First-principles data

DFT (PBEsol) run on cubic perovskite CaZrO₃ finished: volume per atom = 13.8 Å3/atom [measured: volume 12.99 Å³/atom (diffraction)]